Computed values

Compound  Space group  experimental value  Theory  Remark  Formation energy [eV per atom]
Be₂Zn₃SSe₄  #119  -  HSE  -  -0.89
V₂CS₂  #164  -  DFT-LDA  doubtful: it includes the strain energy of another functional's geometry  -0.93
intermetallic YScNi₂Zn  #44  -  SOGGA  doubtful: it includes the strain energy of another functional's geometry  -0.44
intermetallic Y₃Rh₂Sn  #123  -  HSE  doubtful: it includes the strain energy of another functional's geometry  -0.94
lanthanum copper phosphide (LaCu₂P₂)  #164  -  r2SCAN+rVV10  -  -0.80
La₆As₂SbP₃  #12  -  MACE-MPA-0 (machine-learned potential)  -  -1.52
hafnium niobium nitride (Hf₅NbN₆)  #155  -  GGA-PBEsol  -  -1.75
Y₄Ni₆TlInGe₈  #121  -  GGA-PBEsol  -  -0.60
NbMo3Co3  P-6m2  -  HSE  -  0.33
Ga4AlPSb4  Imm2  -  r²SCAN  -  -0.27
W2Mo4AlGa  Pmmm  -  AM05  doubtful: it includes the strain energy of another functional's geometry  -0.16
NiAgCu12Ge2  Imm2  -  r²SCAN  -  0.03
zirconium niobium iron phosphide (ZrNb₃Fe₄P₄)  #6  -  mBEEF  -  -0.84
intermetallic Hf₆CrSnPb  #174  -  GGA-PBEsol  -  -0.19
intermetallic Mg₃Y₂Cu₂  #65  -  GGA-PBEsol  -  -0.17
Pd₂Sn₂Te₅Se₃  #1  -  MS-B86bl  doubtful: it includes the strain energy of another functional's geometry  -0.14
intermetallic RuRhAl₂  #225  -  HSE  doubtful: it includes the strain energy of another functional's geometry  -1.17
RhCo2Ni  P4mm  -  r²SCAN  -  0.02
dilanthanum trisulfide  #12  La2.667S4 (alloy, I-43d): formation enthalpy -1573 kJ/mol (experimental value quoted from earlier thermochemical work)  GGA-PBEsol  -  -2.10
intermetallic Pd₂Au₈Ag  #12  -  rev-vdW-DF2  doubtful: it includes the strain energy of another functional's geometry  -0.07
intermetallic Ti₂Pd₂In  #127  -  PET-MAD-S 1.6 (machine-learned potential)  -  -0.55
SrCa3Au6Ag2  F222  -  PET-OMat-S (machine-learned potential)  -  -0.63
platinum palladium antimonide (Pt₄Pd₃Sb)  #139  -  PET-OMat-S (machine-learned potential)  -  -0.16
PdPtGe  P3m1  -  r²SCAN  -  -0.43